Computed values

Within HSEsol, magnesium tin nitride in #156 is found to have a calculated lowest direct band-gap energy E_dir of 0.661 eV. In the lab, MgSnN2 (alloy, Fm-3m) shows a band gap of 2.3 eV.
ZnCdO2 in #156 (-2% (0001) biaxial strain) was studied in r2SCAN, where its calculated lowest direct band-gap energy E_dir equals 0.354 eV.
AlGa2P2As in #156 (at 6 GPa) was studied in HSE06@PBE, where its calculated lowest direct band-gap energy E_dir equals 2.637 eV.
Al2GaP3 in #156 was studied in GW (G0W0@PBE), where its calculated lowest direct band-gap energy E_dir equals 3.051 eV.
Within HSE06@PBE, Tl2As2SnS6 in #147 ([0001] axis strained uniaxially by +1.5%) is found to have a calculated lowest direct band-gap energy E_dir of 1.811 eV. In the lab, unstrained Tl2As2SnS6 (P-3) shows a band gap of 1.68 eV (powder, diffuse reflectance).
Within r²SCAN+D3(BJ)-ATM, Ti2SrCaO6 in #38 is found to have a calculated lowest direct band-gap energy E_dir of 2.813 eV.
Within HSE06, tin(IV) oxide in #154 is found to have a calculated lowest direct band-gap energy E_dir of 3.411 eV. Experimentally, SnO2 (rutile, P42/mnm) has a band gap of 3.59 eV (direct forbidden).
dimagnesium silicate in #164 was studied in PBE0, where its calculated lowest direct band-gap energy E_dir equals 7.337 eV. When Mg2SiO4 (Pnma) is measured, the optical gap is 8.4 eV (optical absorption and reflectivity).
Within PBE, naquite (iron monosilicide) is found to have a calculated lowest direct band-gap energy E_dir of 0.178 eV. As measured, FeSi (P213) has a smallest direct gap of 0.07 eV (cubic FeSi (B20), single crystal, 7 K, spectroscopic ellipsometry).
hafnium titanate in #47 ([010] axis strained uniaxially by -0.75%) was studied in PBE0, where its calculated lowest direct band-gap energy E_dir equals 4.205 eV.
Al2GaInN4 in #111 ([100] axis strained uniaxially by -2%) was studied in HSE06@PBE, where its calculated lowest direct band-gap energy E_dir equals 2.886 eV.
Within PBE, a 2D slab of zirconium(IV) selenide (uniaxial strain ε_xx = -2.4%, x ∥ shortest lattice vector) is found to have a calculated lowest direct band-gap energy E_dir of 0.907 eV.
γ-trisilicon tetranitride (+1.5% (001) biaxial strain) was studied in PBEsol, where its calculated lowest direct band-gap energy E_dir equals 3.017 eV. When unstrained Si3N4 (γ, spinel, Fd-3m) is measured, the band gap is 5.05 eV (direct).
Sn2BaCaO6 in #123 was studied in vdW-DF-C09, where its calculated lowest direct band-gap energy E_dir equals 1.642 eV.
Within LDA, Sn2LaKO6 in #123 is found to have a calculated lowest direct band-gap energy E_dir of 2.001 eV.
LiSi2N3 in #36 was studied in revPBE, where its calculated lowest direct band-gap energy E_dir equals 5.693 eV.